First-principles data

r2SCAN+rVV10 predicts that Ba2(C2HO4)2(C2O4)·2H2O [P21/c] has a cell volume per atom of 11.8 Å3/atom. DFT-r2SCAN gives Hf5TiIn2 [I4/mmm] a cell volume per atom of 21.5 Å3/atom. r2SCAN+U predicts that Na2ZnNiF6 [P21/c] has a cell volume per atom of 11.4 Å3/atom. r2SCAN+rVV10 predicts that BaSr2ThSe7 [Imm2] has a cell volume per atom of 29.9 Å3/atom. r2SCAN+U gives Rb2WCl2F4 [C2/m] a cell volume per atom of 21.8 Å3/atom. DFT-r2SCAN predicts that MgRh2IrC [P4/mmm] has a cell volume per atom of 13.2 Å3/atom. DFT-r2SCAN predicts that Ca2Ir3Al [R-3m] has a cell volume per atom of 17.8 Å3/atom. r2SCAN+rVV10 gives Ga2TeS2 [Cc] a cell volume per atom of 24.8 Å3/atom. r2SCAN+rVV10 gives TmInSnCl6 [P312] a cell volume per atom of 31.3 Å3/atom. r2SCAN+rVV10 gives KEuBr3 [R-3] a cell volume per atom of 37.5 Å3/atom. r2SCAN+rVV10 predicts that K2LaPaS4 [P2/m] has a cell volume per atom of 27.4 Å3/atom. DFT-r2SCAN predicts that Zr2NbPt [Ama2] has a cell volume per atom of 19.1 Å3/atom. DFT-r2SCAN predicts that Ca2AgAu [Amm2] has a cell volume per atom of 25.9 Å3/atom. DFT-r2SCAN gives Ca3Cu2 [P4/mbm] a cell volume per atom of 26.2 Å3/atom. DFT-r2SCAN gives Sc2AsO2 [I4/mmm] a cell volume per atom of 15.2 Å3/atom. DFT-r2SCAN predicts that Ag10Si4O13 [P-1] has a cell volume per atom of 13.6 Å3/atom. When it is measured, the volume is 13.58 Å³/atom (diffraction). r2SCAN+rVV10 predicts that CaGa2Cl8 [C2/c] has a cell volume per atom of 27.1 Å3/atom. DFT-r2SCAN predicts that caesium hydrogen selenate [P21/c] has a cell volume per atom of 17.7 Å3/atom. DFT-r2SCAN gives YAg7Zn5 [Imm2] a cell volume per atom of 16.9 Å3/atom. DFT-r2SCAN gives VCo15Ni4 [P4/mmm] a cell volume per atom of 10.8 Å3/atom. DFT-r2SCAN predicts that YCoGa5 [P4/mmm] has a cell volume per atom of 16.9 Å3/atom. DFT-r2SCAN gives La2ZrPt3Ge4 [P-4m2] a cell volume per atom of 20.4 Å3/atom. r2SCAN+rVV10 predicts that Ag4TeCl2 [Cc] has a cell volume per atom of 23.2 Å3/atom. DFT-r2SCAN predicts that Sr2Ag2Sn [C2/c] has a cell volume per atom of 27.8 Å3/atom.